First-principles data

* bcc Fe, (0 0 1) face, t_film = 9.9 Å: LDA (remark: doubtful: it includes the strain energy of another functional's geometry) E_surf 3.56 J/m2 [experiment: Fe (Im-3m): mean surface energy = 1.95 J/m²]
* CoFe, slab model of the (010) surface, t_film ≈ 10 Å, surface ∥ parent {110}_cubic: PBEsol work function φ 5.07 eV
* Sb2As2Se3Te3 (Cm), neutral Te vacancy (site 1 of 3), 30-atom cell, from the pure elements: LDA (remark: doubtful: it includes the strain energy of another functional's geometry) formation energy E_f 1.82 eV
* CaMg4Y (#216), Mn substituting for Mg, 1/16 substitution: r2SCAN N(E) within ~0.4 eV of EF 0.721 states/eV per atom, near-EF spin polarization -5.56 %, maximum site-projected spin moment 4.380 μ_B
* AlGaO3 (#6): PBEsol static relative permittivity 16.1
* antifluorite Mg2Ge (#225), Al substituting for Ge, 1/8 substitution: PBEsol computed E_LUMO − E_HOMO 0.000 eV
* fcc Al, neutral single vacancy, 36-atom cell, μi = μi(pure element): PBEsol (remark: doubtful) formation energy E_f 0.71 eV [experiment: Al (Fm-3m): vacancy formation energy = 0.66 eV (recommended monovacancy formation enthalpy)]
* TiO2 (Pnma), (001) surface, 4.5 Å film: r2SCAN computed smallest direct gap 2.625 eV [experiment: bulk TiO2 (anatase, I41/amd): smallest direct gap = 3.98 eV (experiment quoted from earlier work)]
* InAlN2 (#166), (11-20) face, t_film = 6.2 Å: HSEsol computed VBM–CBM gap 0.36 eV [experiment: Al0.5In0.5N (alloy, wurtzite, P63mc): optical gap = 2.56 eV (film, sputtered on sapphire, degenerate n-type 10^20-10^21 cm-3, Burstein-Moss shifted)]
* KI, slab model of the (001) surface, roughly 10 Å in thickness, outermost K sites occupied by Rb: PBE+D3(BJ) CBM depth below vacuum 1.40 eV
* SiCO4 (#20), Al substituting for Si, 1/4 substitution: PBEsol energy of substitution 1.81 eV
* NiCuAl (#107), (1 1 0) face, t_film = 12.3 Å: PBE N(E) within ~0.2 eV of EF 0.446 states/eV per atom
* GeSb2Te4, Bi substituting for Sb (site 1 of 2) in a sheet, 1/8 substitution: HSE06@PBE (remark: doubtful) CBM depth below vacuum 4.05 eV
* CoAl, slab model of the (110) surface, roughly 8 Å in thickness, outermost Al sites occupied by Pt: PBE magnetization M 0.76 μ_B/atom
* delta-TiH2 (Fm-3m), neutral C interstitial, 48-atom cell, Ti-rich: LDA (remark: doubtful: it includes the strain energy of another functional's geometry) formation energy E_f 1.66 eV
* AlB3P4 (#215): PBE formation energy from the elements -0.22 eV/atom